First-principles data

HfPdCuIn (F-43m), wavelength: 555, thickness: 200 by PBEsol → minimum principal-axis plasma energy ħω_p,min 4.18 eV, intermediate-to-maximum principal plasma frequency ratio 1, reflectance at 555 nm 40 %, plasmonic quality factor −ε$_1$/ε$_2$ at 555 nm 0.00, L* value 70.4, CIELAB red–green component 6
Er2Si2O7 (P21/c) by r2SCAN → highest principal lattice thermal conductivity (LTC) at 300 K from an r2SCAN phonon BTE calculation 7.23 W/(m·K)
Cs$_2$Mg$_3$SnP$_4$ (Cm) by HSEsol (remark: without LO-TO splitting) → highest optical phonon frequency at Γ 368 1/cm
Ni$_3$Mo$_2$O$_8$(TeO$_3$) (C2/m) by r2SCAN+U (remark: without LO-TO splitting) → highest optical phonon frequency at Γ 960 1/cm
Ir$_3$Te$_2$Se$_6$ (R$\bar{3}$) by r2SCAN → G 57 GPa, elastic modulus 140 GPa
Na2PdC2 (P-3m1) by HSE06 → calculated smallest direct band-gap energy E$_g$,dir 1.77 eV, density 3.22 g cm⁻³; vs expt.: smallest direct gap 2.09 eV (powder, diffuse reflectance)
HfAsTe (Immm) by r2SCAN+rVV10 → cell volume per atom 22.2 Å3/atom
SrRu4Sb12 (Im-3) by r2SCAN → ΔH$_f$ -0.36 eV atom⁻¹
CdS (P6$_3$mc) by Boltzmann equation in the hybrid HSE06 → coherence (tunnelling) conductivity normalised to total κ$_L$ at 300 K (HSE06 + BTE) 2.96 %, κ$_{ph}$ anisotropy ratio (max/min, 300 K, HSE06-BTE) 1.17, smallest principal value of the lattice thermal conductivity tensor at 300 K (HSE06) 11.2 W/(m·K), average phonon linewidth-to-frequency ratio at 300 K from the Boltzmann transport equation with HSE06 0.68 %, orientationally averaged κ$_{ph}$ at T = 300 K from the BTE with HSE06 force constants 12.50 W/(m·K); vs expt.: CdS (phase not stated): thermal conductivity 0.16 W/(cm K) (300 K, lattice part)
Gd2Ti2O7 (Fd-3m) by r2SCAN → calculated smallest direct band-gap energy E$_g$,dir 3.30 eV; vs expt.: band gap 3.5 eV (cubic pyrochlore)
Sr$_2$Zn$_3$O$_5$ (Immm) by HSE06 → calculated E$_g$ 2.00 eV
Sr$_2$Au$_3$Bi (P2$_1$/m) by r2SCAN+rVV10 → ΔH$_f$ -0.75 eV atom⁻¹